DFT results

We ran r2SCAN on Sn<sub>4</sub>Ni<sub>2</sub>Au<sub>2</sub>PdCu (P3m1) (m/n superlattice, m = 1, n = 1) and found that its enthalpy of formation is -0.14 eV atom⁻¹.
When Cu<sub>4</sub>Pt<sub>3</sub>Pd<sub>3</sub> (P2/c) (m/n superlattice, m = 2, n = 2) is calculated with r2SCAN, the mean Pd–neighbor distance (12 nearest neighbors) is 2.737 Å and the mean Pt–neighbor distance (12 nearest neighbors) is 2.734 Å.
We ran r2SCAN on Sn<sub>2</sub>K<sub>4</sub>Ge<sub>2</sub>As<sub>2</sub>SbP (Cm) (m/n superlattice, m = 1, n = 1) and found that its directionally averaged hole effective mass (harmonic mean) is 0.411 m₀.
When InB<sub>2</sub> (P6/mmm) is calculated with r2SCAN, the theoretical band-gap energy is 0.00 eV.
We ran MACE-MPA-0 (machine-learned potential) on Y$_{6}$HfTiO$_{2}$ (P4/mmm, no. 123) (superlattice period 1 + 1) and found that its G<sub>VRH</sub> is 37.70 GPa, its Hill-averaged Young's modulus is 97.42 GPa, its Voigt-Reuss-Hill Poisson ratio ν<sub>VRH</sub> is 0.292, its aggregate compressional wave velocity V<sub>P</sub> is 4.685 km/s, its transverse acoustic velocity v<sub>T</sub> in polycrystalline form is 2.539 km/s and its Debye temperature derived from elastic moduli is 298.9 K.
When PtTi<sub>3</sub> (Pm-3m) is calculated with HSE12s, the electronic density of states near the Fermi level (within about 0.4 eV) is 0.862 states/eV per atom.
When YCaS<sub>2</sub> (P4/mmm) is calculated with optB88-vdW, the cell volume per atom is 21.8 Å^3/atom.
We ran HSE06 on ordered Pd<sub>3</sub>Al<sub>0.5</sub>In<sub>0.5</sub> (Fm-3m) (m/n superlattice, m = 1, n = 1) and found that its theoretical band-gap energy is 0.00 eV.
We ran r2SCAN on ordered Ba<sub>0.5</sub>Sr<sub>0.5</sub>Ni<sub>3</sub> (R-3m) (m/n superlattice, m = 2, n = 2) and found that its electronic density of states near the Fermi level (within about 0.4 eV) is 1.081 states/eV per atom, its DOS spin polarization near E<sub>F</sub> is -35.73 % and its largest atomic spin magnetic moment is 0.384 μ_B.
When NbNi2 (Immm) is calculated with SevenNet-0 (machine-learned potential), the Debye temperature derived from elastic moduli is 328.5 K.
When Ir<sub>5</sub>Co<sub>5</sub>W<sub>2</sub> (Pmmm) (m/n superlattice, m = 1, n = 1) is calculated with PBEsol, the net spin moment is 0.08 μB per atom.
We ran LDA on AgPdRhHf (Pmmm) and found that its electronic density of states near the Fermi level (within about 0.4 eV) is 0.307 states/eV per atom.
When HfTi6In (P-6m2) is calculated with HSE06 (remark: doubtful: it includes the strain energy of another functional's geometry), the enthalpy of formation is -0.01 eV atom⁻¹.
When SnZrO<sub>4</sub> (P-4m2) (m/n superlattice, m = 1, n = 1) is calculated with RS-DDH, the theoretical band-gap energy is 3.66 eV.
We ran r²SCAN+SOC on Pd<sub>3</sub>Hf (Pm-3m) and found that its electronic density of states near the Fermi level (within about 0.4 eV) is 0.395 states/eV per atom.
When Bi<sub>2</sub>SnNi (P3m1) is calculated with HSE06, the theoretical band-gap energy is 0.00 eV.
We ran rev-vdW-DF2 on a sheet of GaSe (two layers, turned 180°, Se over Se) and found that its interlayer binding energy E<sub>b</sub> of the two sheets is 0.152 J m-2.
When MgCaRb<sub>2</sub>Sb<sub>2</sub> (P-4m2) is calculated with r2SCAN, the cell volume per atom is 37.5 Å^3/atom.
When V<sub>2</sub>Zr<sub>2</sub>GeSi (P4mm) is calculated with LAK (remark: doubtful: it includes the strain energy of another functional's geometry), the enthalpy of formation is -0.74 eV atom⁻¹.
We ran r2SCAN on V<sub>2</sub>SiGeO<sub>4</sub> (R-3m) (m/n superlattice, m = 1, n = 1) and found that its enthalpy of formation is -1.78 eV atom⁻¹.
When CuCaBaLiO<sub>4</sub> (Pmmm) (m/n superlattice, m = 1, n = 1) is calculated with PBEsol (remark: doubtful), the conduction-band effective mass is 1.68 m₀.
We ran r2SCAN on Cs2PdBi2 (Cmcm) and found that its enthalpy of formation is -0.51 eV atom⁻¹.
When CoRhPtW (Pma2) (m/n superlattice, m = 2, n = 2) is calculated with PBEsol, the electronic density of states near the Fermi level (within about 0.4 eV) is 0.821 states/eV per atom, the DOS spin polarization near E<sub>F</sub> is -7.04 % and the largest atomic spin magnetic moment is 0.737 μ_B.
We ran HSE06 on IrRuGaTi (R-3m) (m/n superlattice, m = 4, n = 4) and found that its electronic density of states near the Fermi level (within about 0.4 eV) is 0.189 states/eV per atom.
We ran AM05 on theta-TaN (P-6m2) and found that its cell volume per atom is 10.6 Å^3/atom. When it is measured, the volume is 10.78 Å³/atom (diffraction).
We ran OFR2 on Sn<sub>2</sub>Au<sub>2</sub>Sr (P4/nmm) and found that its theoretical band-gap energy is 0.00 eV.
We ran PBEsol on Fe<sub>3</sub>MnHf<sub>4</sub> (P4/mmm) and found that its theoretical band-gap energy is 0.00 eV.
We ran r2SCAN on NiPd<sub>2</sub>Ta (I4/mmm) and found that its reflectivity at 589 nm is 56.69 %, its refractive index at 589 nm is 4.961, its extinction coefficient at 589 nm is 3.208, its refractive index at 193 nm is 1.285 and its extinction coefficient at 193 nm is 2.385.
When MnCuNaTe<sub>2</sub> (P3m1) is calculated with HSE06, the cell volume per atom is 26.4 Å^3/atom.
When CoIrAl2 (P4/mmm) (3 + 3 superlattice) is calculated with r2SCAN, the net spin moment is 0.09 μB per atom.
When PtNiYB<sub>2</sub>C (Cmme) (m/n superlattice, m = 1, n = 1) is calculated with MN12-L, the electronic density of states near the Fermi level (within about 0.4 eV) is 0.349 states/eV per atom.
When GaTaNb (P6<sub>3</sub>/mmc) is calculated with PBEsol, the cell volume per atom is 16.5 Å^3/atom.